First-principles data

| Compound | Symmetry | Case | experimental value | Theory | Remark | Volume [Å³/atom] |
|---|---|---|---|---|---|---|
| MnCo6Pt | P4/mmm | -0.75% biaxial strain in the (100) plane | - | PBEsol | - | 10.9 |
| HfMo3N4 | P-3m1 | - | - | r2SCAN | - | 10.4 |
| CoAg<sub>2</sub>Al | R-3m | - | - | EAM (force field) | - | 15.5 |
| Ga<sub>2</sub>Al<sub>3</sub>Sb<sub>4</sub>As | R3m | - | - | PBE | - | 29.0 |
| alpha-cristobalite silica | P4<sub>1</sub>2<sub>1</sub>2 | - | volume 14.27 Å³/atom (296 K, diffraction) | r2SCAN | - | 14.3 |
| trigonal Te | P3221 | - | volume 33.99 Å³/atom (diffraction) | r²SCAN+rVV10 | - | 34.3 |
| Bi<sub>2</sub>FeAlO<sub>6</sub> | Pmm2 | - | - | rev-vdW-DF2 | not the ground state | 12.8 |
| TiW | R-3m | - | - | EAM (force field) | - | 17.6 |
| ordered Mo<sub>0.5</sub>W<sub>0.5</sub>B<sub>4</sub> | C2/m | +1.2% [001] uniaxial strain | - | PBEsol | - | 8.5 |
| Mg2LaCo9 | R-3m | - | - | PET-OMat-S (machine-learned potential) | - | 13.9 |
| TiZr<sub>2</sub> | P6<sub>3</sub>/mmc | - | - | PBE | - | 21.8 |
| wurtz-stannite AgCd<sub>2</sub>GaS<sub>4</sub> | - | - | volume 23.30 Å³/atom (293 K, diffraction) | PET-OMAD-S (machine-learned potential) | - | 22.8 |